Simulation summary

formula; symmetry; case; theory; remark; net spin moment [μB/atom]; measured
FeRh₄Ge₃; P4/mmm; -; rev-vdW-DF2; -; 0.5; -
Mo₂TiS₃Se₃; R3; cell parameters taken from Zr₂TiS₃Se₃; HSEsol; -; 0.4; -
La₂EuCaMg₂; I4/mmm; -; HSE06; -; 1.3; -
Ti₄N; Pm3̄m; cell parameters taken from Zr₄N; LDA; -; 0.0; -
SmNi₂P₂; Fmmm; +3% isotropic strain within the (001) plane; HSE06; -; 0.0; -
Y₂CrN; R3̄m; +3% isotropic strain within the (0001) plane; LDA; -; 1.0; -
Nb₂CoIr₃; C2/m; -; HSE12s; -; 0.2; -
Co₂Si; Fm3̄m; cell parameters taken from Ir₂Si; r²SCAN; -; 0.5; -
CrIr₃; Pm3̄m; uniaxially strained by +3% along [111]; optB86b-vdW; -; 0.3; -
Sr₆AlFeO₂; Fm3̄m; uniaxially strained by -1.5% along [111]; PBEsol; -; 0.2; -
Co3PdMn4; Im-3m; on the lattice of Co3NiMn4; r²SCAN; -; 2.1; -
MgNiO₂; Pmmm; uniaxially strained by -4.5% along [001]; DD-RSH-CAM; -; 0.0; -
FeRh₂In; P4/mmm; uniaxially strained by -1.5% along [100]; PBEsol; -; 1.1; -
HfMn2S6; P-3m1; -; r²SCAN; -; 0.7; -
MoVTe₄; P6̄m2; uniaxially strained by -4.5% along [11̄00]; PBEsol+SOC; -; 0.2; -
Mg₃Zn₃Y₄Mn₂; I4/mmm; -; LDA; -; 0.6; -
MnBi₂; Pnnm; cell parameters taken from MnSb₂; optB86b-vdW; -; 0.3; -
HfVSe₂Te₂; P6̄m2; -; rVV10+SOC; -; 0.2; -
NiGaO₃; P6₃/mmc; -; PBEsol+SOC; -; 0.2; -
CoPtCu; Imm2; -; PBEsol; -; 0.7; -
CuPd3Ni4; R-3m; -; r²SCAN; -; 0.5; -
Mn₂Al₂SiGe; Imma; -; r²SCAN; -; 0.8; -
SrMn₂F₆; P3̄1m; -; r2SCAN+SOC; -; 1.1; -
V₂MoS₅Te; P3m1; -; HISS; -; 0.3; -
EuPd₂Pt₂Ag; Imm2; -; PBEsol; -; 1.1; -
FeNbO4; Pnc2; on the lattice of ScNbO4; HSE06; -; 0.8; -
CuC₄N₂H₄Cl₂; C2/m; under 1.5 GPa; r2SCAN+D3(BJ); -; 0.1; -
CrPd4; I4/m; -; LDA; not the ground state; 0.6; -
FeO2; P42nm; -; WC; -; 0.0; -
CrSnO₂; P6₃/mmc; -0.75% isotropic strain within the (112̄0) plane; PBEsol; -; 0.7; -
Co₄CuAgAl₂; Cmmm; +4.5% isotropic strain within the (001) plane; WC; -; 0.6; -
cubic perovskite SrFeO₃; Pm3̄m; -; LDA+U; -; 0.8; saturation moment per atom 0.7 μB (in a saturating field, 4 K, pulsed-field magnetization along [111])